First-principles data

ZrVMoGe2 (Pmc2_1) / DFT-PBEsol / ΔE_f -0.42 eV per atom
Zr6IrBi2 (P-62m) / PET-OMat-S (machine-learned potential) / ΔE_f -0.47 eV per atom
Sr2O5I (C2) / vdW-DF-cx (remark: doubtful: it includes the strain energy of another functional's geometry) / ΔE_f -1.77 eV per atom
HfTiTe4 (P2/m) / DFT-r2SCAN (remark: doubtful: it includes the strain energy of another functional's geometry) / ΔE_f -0.89 eV per atom
Y6CoSb2 (P-62m) / PET-OMat-S (machine-learned potential) / ΔE_f -0.61 eV per atom
BaIn4Sb2 (C2/m) / PET-MAD-S 1.6 (machine-learned potential) / ΔE_f -0.40 eV per atom
MgAg8Sn2 (C2/m) / SevenNet-l3i5 (machine-learned potential) / ΔE_f -0.07 eV per atom
Ga2GeO5 (C2/c) / DFT-PBEsol / ΔE_f -1.82 eV per atom
Ag13In2 (P-1) / TM (remark: doubtful: it includes the strain energy of another functional's geometry) / ΔE_f -0.04 eV per atom
Zr3Se (I-4) / DFT-r2SCAN / ΔE_f -0.79 eV per atom
HfZrVS6 (R3), two-dimensional (2D) nanosheet, 1L / HSE06+D3(BJ) (remark: doubtful: it includes the strain energy of another functional's geometry) / ΔE_f -1.43 eV per atom
HfTiZr2Ni2Si6 (Cm) / DFT-r2SCAN / ΔE_f -0.44 eV per atom
La2GaSi3 (Fmmm) / SG4 / ΔE_f -0.78 eV per atom
CaScSe2 (R-3m) / r2SCAN+SOC (remark: doubtful: it includes the strain energy of another functional's geometry) / ΔE_f -2.04 eV per atom
Rb2TeBr4I2 (I4/m) / DFT (LDA) / ΔE_f -1.51 eV per atom
Ti5Co7 (P-3m1) / DFT-PBEsol / ΔE_f -0.35 eV per atom
Y4Sn3Si5 (C2) / DFT-HSE06 / ΔE_f -0.43 eV per atom
Ba2GeTe4 (P2_1/m) / DFT-HSE06 / ΔE_f -1.21 eV per atom
Ac4Cd4As3PO4 (I4mm) / SevenNet-0 (machine-learned potential) / ΔE_f -1.83 eV per atom
TiMoSe4 (Cm), sheet, 1 layer / rVV10 / ΔE_f -0.62 eV per atom
Sc4TaN5 (Immm) / MACE-MPA-0 (machine-learned potential) / ΔE_f -1.85 eV per atom
TaW3GeSi7 (P4mm) / DFT-HSE06 / ΔE_f -0.32 eV per atom
Ti2VSi2 (P4/mbm) / DFT (LDA) (remark: doubtful: it includes the strain energy of another functional's geometry) / ΔE_f -0.77 eV per atom
BaScSi (P4/nmm) / DFT-PBEsol / ΔE_f -0.52 eV per atom
BaIrIn2 (Cmcm) / MACE-MPA-0 (machine-learned potential) / ΔE_f -0.38 eV per atom
LaPtGe3 (P2/m) / r2SCAN+SOC (remark: doubtful: it includes the strain energy of another functional's geometry) / ΔE_f -0.75 eV per atom
Sr2Pt2Pd2P3 (I-4m2) / DFT-r2SCAN / ΔE_f -1.04 eV per atom
Sc5NO5 (C2/m) / DFT-PBEsol / ΔE_f -3.16 eV per atom
Au8Ag3 (C2/m) / DFT-r2SCAN / ΔE_f -0.06 eV per atom
Ca2Cu4Ga3Si (P-4m2) / DFT-HSE06 / ΔE_f -0.28 eV per atom
tetragonal Sr2CoMoO6 / MS-PBEl (remark: doubtful: it includes the strain energy of another functional's geometry) / ΔE_f -2.20 eV per atom [expt.: formation enthalpy -2423 kJ/mol (powder, 298.15 K, drop solution calorimetry)]
Sc2SnN (R-3m) / DFT-r2SCAN / ΔE_f -1.41 eV per atom